Mg₇Ge₂Bi₂ (space group P4̄m2) was studied in DFT-HSE06, where its volume equals 26 Å³/atom.

In the lab, GdB3O6 (C2/c) shows a volume of 9.81 Å³/atom (diffraction). Within DFT-r2SCAN, GdB3O6 (space group P-1) is found to have a volume of 11 Å³/atom.

CsPbBi (space group C2221) was studied in r2SCANh, where its volume equals 44 Å³/atom.

Ti₂HfN₂ (space group Immm) was studied in DFT-r2SCAN, where its volume equals 12 Å³/atom.

RuSn₃In₃Si₂AsO₈ (space group R3) was studied in r2SCANh, where its volume equals 16 Å³/atom.

ZnCdHg (space group I4mm) was studied in r2SCAN+rVV10, where its volume equals 20 Å³/atom.

IrNiMg₂O₆ (space group P2₁/c) was studied in DFT-r2SCAN, where its volume equals 10 Å³/atom.

Within r2SCAN+rVV10, Y₂Sr₆O₉ (space group P3̄m1) is found to have a volume of 16 Å³/atom.

GeSiTe₃ (space group C2) was studied in DFT-HSE06, where its volume equals 36 Å³/atom.

Within DFT-r2SCAN, AlGaAuCuTe₄ (space group I4̄) is found to have a volume of 29 Å³/atom.

Ca₄LiNaSb₂O₂ (space group I4/mmm) was studied in r2SCAN+rVV10, where its volume equals 20 Å³/atom.

In experiments on DyMg2 (P63/mmc), the volume is 25.53 Å³/atom (diffraction). Within DFT-r2SCAN, C14 Laves phase DyMg2 (space group P63/mmc) is found to have a volume of 26 Å³/atom.